Crystal  Space group  Case  Functional  Remark  Result  measured
rhombohedral Cu3In2Sn3  R-3m  keeping the Ag3In2Sn3 lattice  GGA-PBEsol  doubtful  density of states within about 0.2 eV of the Fermi level 0.362 states/eV per atom  -
trigonal CdAg2C2O6  P-3  -  rev-vdW-DF2  -  volume 13.2 Å³/atom  -
trigonal YSiTe3  P-31m  -  MACE-MPA-0+D3(BJ) (machine-learned potential)  -  shear modulus (Hill average) 13.02 GPa; Young's modulus (Hill average) 31.73 GPa; elastic constant C11 59.50 GPa; elastic constant C12 13.91 GPa; elastic constant C13 4.04 GPa; elastic constant C33 24.65 GPa  -
tetragonal AgCu3Zn4  P4/mmm  +1.5% strain along the [001] axis, no transverse cell relaxation  DFT-LDA  -  density of states within about 0.2 eV of the Fermi level 0.255 states/eV per atom; energy relative to the unstrained cell 1.736 meV/atom; uniaxial stress, positive in tension 2.796 GPa  -
C6HF2N3O6  C2  at 1.5 GPa  HSE06+D3  -  volume 11.5 Å³/atom  -
orthorhombic sodium selenate  Cmcm  +1.5% strain along the [010] axis, no transverse cell relaxation  GLLB-SC  -  calculated smallest direct gap 6.969 eV  -
antifluorite dimagnesium carbide  -  +2% strain along the [111] axis, no transverse cell relaxation  r2SCAN meta-GGA  -  energy relative to the unstrained cell 2.799 meV/atom; uniaxial stress, positive in tension 3.309 GPa  -
tetragonal RbCuMnTe2  I-4m2  -  MS-PBEl  doubtful  hole mass (harmonic mean over directions) 0.433 m_e  -
HfZr2VN4  C2  -  MACE-MPA-0 (machine-learned potential)  -  lowest optical phonon at the zone centre (negative if imaginary) 48.70 cm⁻¹  -
Cr4ZrSe8  P-3m1  spins ferromagnetic  HSE06 hybrid DFT  -  largest spin moment on one atom 3.067 μB  -
CuCrO2  P63/mmc  +0.75% biaxial strain in the (0001) plane  GGA-PBEsol  -  largest spin moment on one atom 2.825 μB; magnetocrystalline anisotropy (positive for an easy axis) 0.012 meV/atom; magnetocrystalline anisotropy per volume (positive for an easy axis) 0.177 MJ/m³; orbital moment of the most magnetic element -0.030 μB; energy relative to the unstrained cell 0.778 meV/atom; mean in-plane stress, positive in tension 1.862 GPa  CuCrO2 (R-3m): ordered moment 2.8 μB (for Cr, give or take 0.2, the largest moment of an elliptical helix, at 5 K, by neutron diffraction, on a single crystal)
RhNi3Al4  P4/mmm  -  SevenNet-0 (machine-learned potential)  -  volume 12.5 Å³/atom  -
trigonal Re2SSe3  P3m1  -  RPA@r2SCAN  -  formation energy -0.19 eV/atom  -
cubic Rb2SiH6  Fm-3m  -  DD-r2SCANH  -  calculated band gap 4.61 eV  -
rhombohedral LiIrSn2O6  R3  -  GGA-PBEsol  -  density of states within about 0.2 eV of the Fermi level 0.354 states/eV per atom; shear modulus (Hill average) 62.44 GPa; Young's modulus (Hill average) 161.0 GPa; elastic constant C11 228.4 GPa; elastic constant C12 98.08 GPa; elastic constant C13 91.62 GPa  -
PdTeSe  Pmn21  -  M06-SX  -  calculated band gap 0.00 eV  -